Computed values

DFT (LDA) predicts that NbMoS4 (R3m) has an average volume per atom of 17.3 Å3/atom.
CHGNet 0.3.0 (machine-learned potential) predicts that MgZn2O3 (P3m1, No. 156) (-2% biaxial strain parallel to (0001)) has an average volume per atom of 12.1 Å3/atom.
When AlBO3 (R-3c) is measured, the volume is 7.91 Å³/atom (diffraction). MACE-MPA-0 (machine-learned potential) gives calcite-type AlBO3 (R-3c) an average volume per atom of 8.2 Å3/atom.
revPBE gives YGaAl2N4 (P-42m) an average volume per atom of 12.9 Å3/atom.
DFT-PBE predicts that Y2Sc3AlN6 (C2/m, No. 12) (pressure: 5 GPa) has an average volume per atom of 11.8 Å3/atom.
DFT-PBEsol predicts that PdPtAl4 (R-3m, No. 166) (pressure: 7.5 GPa) has an average volume per atom of 16.2 Å3/atom.
SevenNet-0 (machine-learned potential) gives InGaPAs (I212121, No. 24) (-1.5% uniaxial deformation along [010]) an average volume per atom of 24.7 Å3/atom.
GFN1-xTB (tight binding) gives Co4NiSi10 (Immm) an average volume per atom of 13.8 Å3/atom.
In experiments on Ti (Im-3m), the volume is 17.68 Å³/atom (298 K, diffraction). MS2 predicts that Ti (Im-3m) has an average volume per atom of 17.2 Å3/atom.
DFT-PBEsol predicts that ZrGe2SiO8 (P3m1, No. 156) has an average volume per atom of 22.1 Å3/atom.
DFT-PBEsol gives Nb2Ru3Co3 (P-4m2, No. 115) an average volume per atom of 13.0 Å3/atom.
PET-OMAD-S+D3(BJ) (machine-learned potential) predicts that TiSn3O8 (I-42m, No. 121) has an average volume per atom of 10.8 Å3/atom.
MACE-MPA-0 (machine-learned potential) predicts that In2TaVO8 (Amm2, No. 38) has an average volume per atom of 14.9 Å3/atom.
Measurements on unstrained CsNiCl3 (P63/mmc) find a volume of 25.93 Å³/atom (100 K, diffraction). vdW-DF-cx gives CsNiCl3 (cesium nickel chloride) (P63/mmc, No. 194) (-1.2% uniaxial deformation along [0001]) an average volume per atom of 25.4 Å3/atom.
SevenNet-0 (machine-learned potential) gives NaVO2 (C2/m, No. 12) (-1% biaxial strain parallel to (001)) an average volume per atom of 11.0 Å3/atom.
DFT-PBEsol gives PbTiCSn (P3m1) an average volume per atom of 21.0 Å3/atom.